crystal & space group & case & method & volume per atom [Å³/atom] & measured \\
\hline
SrPd2Pb2 & P4/nmm & - & DFT (r2SCAN) & 25.2 & - \\
MnFe$_4$Si$_3$ & Amm2 & - & DFT (r2SCAN) & 11.6 & - \\
AgAlSnTe$_4$ & I$\bar{4}$ & - & r2SCAN+rVV10 & 33.0 & - \\
Ti3MnB4 & Pm & - & DFT (r2SCAN) & 10.0 & - \\
SmTiGe & I4/mmm & - & DFT (r2SCAN) & 22.1 & volume 21.49 Å³/atom (diffraction) \\
TiTa3C4 & Pm-3m & - & DFT (r2SCAN) & 10.9 & - \\
tin (Sn) & Pm$\bar{3}$m & no spin & r2SCAN+rVV10 & 28.1 & Sn (I41/amd): volume 27.05 Å³/atom (diffraction) \\
KNa$_4$Cl$_5$ & R$\bar{3}$m & - & r2SCAN+rVV10 & 23.0 & - \\
GdCoAl4 & Cmcm & - & DFT (r2SCAN) & 17.1 & - \\
PdSeI & P4$_2$/mmc & - & r2SCAN+rVV10 & 26.5 & - \\
FePd5 & Cmmm & - & DFT (r2SCAN) & 14.6 & - \\
HfCuGe & I4/mmm & - & DFT (r2SCAN) & 15.9 & - \\
La$_2$Mn$_3$ZnGe$_4$ & P$\bar{4}$m2 & - & DFT (r2SCAN) & 19.7 & - \\
BiTeSe$_4$ & P2/m & - & rev-vdW-DF2 & 27.6 & - \\
SiAsSe$_3$ & R$\bar{3}$ & - & r2SCAN+rVV10 & 25.8 & - \\
TiNi$_2$ & I4/mmm & - & DFT (r2SCAN) & 12.2 & - \\